- Na3PdMnO4 in Cmcm: PBE+U theoretical band gap on the k-point mesh, which may exceed the true gap (0 if below 0.1 eV) 1.34 eV
- germanium diselenide in Fdd2, (001) in-plane biaxial strain of +1.5%: DFT (PBE) a 11.93 Å, cell parameter along the b axis 24.51 Å, lattice parameter c 8.346 Å, D_calc 3.764 g/cc, nearest-neighbor distance averaged over all atoms 2.399 Å, shortest bond length from Ge to its first coordination sphere 2.397 Å; vs measured: unstrained GeSe2 (layered, α-GeS2 type, P21/c): density 4.39 g/cm³
- Sc4SeTe5 in Cm, at a pressure of 4 GPa: rev-vdW-DF2 average DOS within approximately ±0.2 eV of the Fermi level 0.090 states/eV per atom
- Zr2PbBaO6 in Pmm2: HSE06@PBE theoretical Eg^dir 4.953 eV
- fluorite-type nickel disilicide, biaxially strained by +2% in the (001) plane, cell otherwise fixed: PW91 average DOS within approximately ±0.2 eV of the Fermi level 0.307 states/eV per atom, average Fermi velocity 6.921 10⁵ m/s
- MgSi in Cmcm: DFT (PBEsol) average DOS within approximately ±0.2 eV of the Fermi level 0.371 states/eV per atom, average Fermi velocity 7.248 10⁵ m/s
- MnFe3Ag3O8 in R-3m: r2SCAN meta-GGA maximum spin magnetic moment on a single atom 4.110 Bohr magnetons
- PdPt3GeSi3 in Pm, (001) in-plane biaxial strain of -0.8%: PET-MAD-S 1.6 (machine-learned potential) volume 15.2 Å3/atom
- Mo4S5Se3 in P3m1: PBE+D3(BJ) (remark: without LO-TO splitting) top zone-centre optical mode 460 1/cm
- Ni3Pd4 in R-3m, ferromagnetic configuration: DFT (PBEsol) volume 13.0 Å3/atom
- InAlN2 in P3m1: PET-MAD-S 1.6 (machine-learned potential) enthalpy of formation -0.77 eV atom⁻¹
- Sn2S3Se in Pm, biaxially strained by +3% in the (100) plane, cell otherwise fixed: HSE06 hybrid DFT theoretical energy gap 1.64 eV
- Ti2Zr2CN3 in R-3m, (0001) in-plane biaxial strain of -0.75%: DFT (PBEsol) average DOS within approximately ±0.2 eV of the Fermi level 0.321 states/eV per atom, E_strained − E_unstrained 1.959 meV/atom, average in-plane stress (tensile positive) -3.795 GPa
- Ge3C in C2/m: GFN1-xTB (tight binding) volume 17.9 Å3/atom
- Bi2Cd2AuAg in R3m, biaxially strained by +1% in the (0001) plane, cell otherwise fixed: SevenNet-l3i5 (machine-learned potential) E_strained − E_unstrained 2.095 meV/atom, average in-plane stress (tensile positive) 1.244 GPa
- cubic cesium lead fluoride, +1% uniaxial deformation along [111], cell otherwise fixed: DFT-LDA E_strained − E_unstrained 0.372 meV/atom, longitudinal stress in uniaxial tension (+) or compression (−) 0.663 GPa
- Ga2Ca3O5Cl2 in I4/mmm: SevenNet-0+D3(BJ) (machine-learned potential) lowest optical phonon frequency at Γ (imaginary shown as negative) -92.80 1/cm
- wurtzite zinc oxide in P63mc, uniaxial [11-20] strain of +1.5%: DFT (PBEsol) average transverse strain -0.563 %
- trinickel aluminide in Pmmn, at the lattice parameters of Cu3Al: DFT-LDA average DOS within approximately ±0.2 eV of the Fermi level 1.349 states/eV per atom
- SiGe2N4 in I-42d, (001) in-plane biaxial strain of -1.5%: WC theoretical Eg^dir 2.705 eV
- magnesium aluminate in Imma, (010) in-plane biaxial strain of +2.4%: DFT (PBE) lowest optical phonon frequency at Γ (imaginary shown as negative) 213.1 1/cm
- MnFe2Ni9 in P-3m1: SevenNet-l3i5 (machine-learned potential) bulk modulus K 187 GPa
- stishovite (silica): CHGNet 0.3.0 (machine-learned potential) modulus of rigidity (Hill average) 150.3 GPa, E_Hill 363.4 GPa, elastic stiffness c11 301.6 GPa, elastic stiffness c12 145.2 GPa, elastic stiffness c13 131.8 GPa, elastic stiffness c33 484.3 GPa; vs measured: shear modulus 220 GPa (stishovite (rutile structure), 298 K, isotropic average), Young's modulus 531 GPa (ultrasonic sound velocities), C11 455 GPa (single crystal, Brillouin scattering), C12 211 GPa (stishovite (rutile structure), 298 K), C13 203 GPa (stishovite (rutile structure), 298 K), C33 776 GPa (stishovite (rutile structure), 298 K)
- SnSi2O6 in C222: rigid-ion Morse (force field) volume 16.8 Å3/atom
- Ni2CoMn in Pmmm: DFT-LDA average DOS within approximately ±0.4 eV of the Fermi level 1.380 states/eV per atom, maximum spin magnetic moment on a single atom 2.696 Bohr magnetons
- inverse spinel Cd2SnO4 in Imma: DFT (PBE) enthalpy of formation -1.31 eV atom⁻¹
- SrCaHfRuO6 in I-4: DFT (PBEsol) enthalpy of formation -2.69 eV atom⁻¹
- AlTi3Si in Pm-3m: DFT (PBEsol) average DOS within approximately ±0.2 eV of the Fermi level 0.815 states/eV per atom
- Ge2SbAlS5, atomically thin sheet, isotropic in-plane strain of +1.6%: DFT (PBE) (remark: doubtful) ionization potential (IP) 5.06 eV
- AlB7N8 in Cm, +1% biaxial strain in the (001) plane: DFT (PBE) E_strained − E_unstrained 3.182 meV/atom, average in-plane stress (tensile positive) 8.117 GPa
- TlMg2Li in Fm-3m: DFT (PBE) average DOS within approximately ±0.2 eV of the Fermi level 0.322 states/eV per atom, average Fermi velocity 7.633 10⁵ m/s
- GaAlAsSb in P3m1: DFT (PBEsol) lowest optical phonon frequency at Γ (imaginary shown as negative) 46.12 1/cm